DFT results

| Compound | Symmetry | Case | Theory | Remark | Result | expt. |
|---|---|---|---|---|---|---|
| β-NiAl | - | - | rSCAN | - | average DOS within approximately ±0.2 eV of the Fermi level 0.401 states/eV per atom; mean carrier speed at the Fermi energy 7.558 10⁵ m/s; G$_{VRH}$ 79.11 GPa; VRH Young's modulus 206.4 GPa; elastic stiffness constant C$_{11}$ 225.5 GPa; elastic stiffness constant C$_{12}$ 151.6 GPa | shear modulus = 71.5 GPa (B2, 298 K), Young's modulus = 188 GPa (B2, polycrystal, 298 K, stoichiometric), C11 = 212 GPa, C12 = 143 GPa (B2, single crystal, 298 K) |
| Ca$_2$Ru$_2$N$_3$F$_3$ | No. 42 | - | AM05 | doubtful: it includes the strain energy of another functional's geometry | E$_f$ -1.2 eV/atom | - |
| ordered Ge$_{0.625}$Si$_{0.375}$ | No. 156 | - | HSE06 | doubtful: the step to a band edge, which was taken from another method's bands, may not hold here | calculated E$_g$ (direct) 0.959 eV | - |
| ordered Ba$_{0.5}$Sr$_{0.5}$TiO$_3$ | No. 225 | - | GW (G0W0@PBE) | - | calculated E$_g$ (direct) 3.350 eV | Ba0.5Sr0.5TiO3 (alloy, Pm-3m): smallest direct gap = 3.96 eV (film, optical transmittance) |
| ordered Mg$_{0.5}$Hg$_{0.5}$Se$_5$ | No. 12 | - | PBE | - | E$_f$ -0.1 eV/atom | - |
| ordered Y$_3$Sc$_{0.5}$Ga$_{0.5}$N$_4$ | No. 12 | -0.5% [001] uniaxial strain | PBE | - | effective mass of electrons 0.22 m₀ | - |
| ordered Ba$_{0.5}$Ca$_{0.5}$ZrO$_3$ | No. 123 | initial structure: P4/mmm, variant 2 | SevenNet-0 (machine-learned potential) | - | energy relative to the P4/mmm (form 1) phase -4.59 meV/atom | - |
| beta1-V$_2$H | - | (001) biaxial strain, ε = -1.5% | PBE | - | cell volume per atom 10 A^3/atom | - |
| B$_3$NP$_2$ | No. 44 | - | HSE06@PBE | - | calculated E$_g$ (direct) 1.884 eV | - |
| ordered Cd$_{0.5}$Zn$_{0.5}$S | No. 115 | at the lattice parameters of CdZnSe$_2$ | PBE | - | calculated E$_g$ (direct) 0.939 eV | - |
| ordered Ba$_{0.5}$Sr$_{0.5}$ZrO$_3$ | No. 44 | under biaxial strain of -3% in the (010) plane, other dimensions fixed | revPBE | doubtful: it includes the strain energy of another functional's geometry | E$_{strained}$ − E$_{unstrained}$ 83.43 meV/atom | - |
| CuRu$_2$P$_2$I$_2$ | No. 216 | uniaxial strain ∥ [111]: +1%, transverse dimensions constant | PBEsol | - | average DOS within approximately ±0.4 eV of the Fermi level 0.445 states/eV per atom | - |
| Sr-In-Ag compound SrIn$_2$Ag | No. 123 | +3% [100] uniaxial strain | PBEsol | - | lattice parameter c 7.857 Å; theoretical density 7.069 g/cc; average distance from each atom to its closest neighbor 3.093 Å; shortest bond length from Sr to its first coordination sphere 3.447 Å; longest Sr–X distance (X = first-shell neighbor) 3.929 Å; average Poisson strain -0.849 % | - |
| ordered In$_{0.5}$Ga$_{1.5}$O$_3$ | No. 8 | - | PBE | - | lowest zone-center optical phonon frequency (negative if imaginary) 68.86 cm⁻¹ | - |
| rock-salt NaCl | No. 225 | at 2 GPa | r2SCAN | - | melting temperature T$_m$ 1405 K | NaCl (NaCl type, Fm-3m) at ambient pressure: melting point = 1074 K |
| WGe$_2$SiO$_8$ | No. 71 | (001) biaxial strain, ε = -2.4% | PBE | - | cell length a 5.824 Å; lattice parameter b 6.127 Å; lattice parameter c 6.419 Å; theoretical density 7.035 g/cc; average distance from each atom to its closest neighbor 1.847 Å; shortest bond length from O to its first coordination sphere 1.751 Å | - |